NaLiCu2O4 (P-1) (biaxial ε_∥ = +0.5%, (010) plane) was studied in DFT-PBE, where its volume equals 11.1 Å³ per atom.
Within DFT-PBE, Zn6GaBi (R-3m) is found to have a volume of 18.6 Å³ per atom.
sulvanite Cu3TaS4 was studied in PET-MAD-S 1.6 (machine-learned potential), where its volume equals 20.8 Å³ per atom.
Within PET-OMAD-S (machine-learned potential), Zn2Hg2Se3Te (Pm) (+1.2% uniaxial deformation along [100]) is found to have a volume of 26.9 Å³ per atom.
Sr2ScNbO6 (P4/mmm) was studied in DFT-r2SCAN, where its volume equals 13.4 Å³ per atom.
Within MACE-MPA-0 (machine-learned potential), SnPbGe2 (P-4m2) is found to have a volume of 30.3 Å³ per atom.
InTe (I4/mcm) was studied in DFT-r2SCAN, where its volume equals 33.3 Å³ per atom. Experiment gives InTe (Fm-3m) a volume of 29.22 Å³/atom (diffraction).
Hf5S6Se4 (P-3m1) (ordered P-3m1 structure with 40% unlike-atom pairs) was studied in PET-MAD-S 1.6+D3(BJ) (machine-learned potential), where its volume equals 23.4 Å³ per atom.
Cs2ZnS2 (Ibam) (biaxial ε_∥ = +1.5%, (001) plane) was studied in DFT (LDA), where its volume equals 30.1 Å³ per atom.
KAlMo2O8 (P-3m1) (at a pressure of 1.5 GPa) was studied in PET-OMat-S (machine-learned potential), where its volume equals 15.8 Å³ per atom.
TaWMo2Se8 (Cm) (+0.75% uniaxial deformation along [001]) was studied in GFN1-xTB (tight binding), where its volume equals 19.2 Å³ per atom.
rhombohedral Sb (biaxial ε_∥ = -0.5%, (0001) plane) was studied in PET-MAD-S 1.6 (machine-learned potential), where its volume equals 31.6 Å³ per atom. Experiment gives unstrained Sb (R-3m) a volume of 30.14 Å³/atom (diffraction).